DFT results

GeS<sub>2</sub> (germanium disulfide) in Pc, No. 7; LDA (remark: doubtful: it includes the strain energy of another functional's geometry); formation energy from the elements: -0.39 eV per atom [observed: GeS2 (P21/c): formation enthalpy -125 kJ/mol (at 298 K, by fluorine bomb calorimetry)]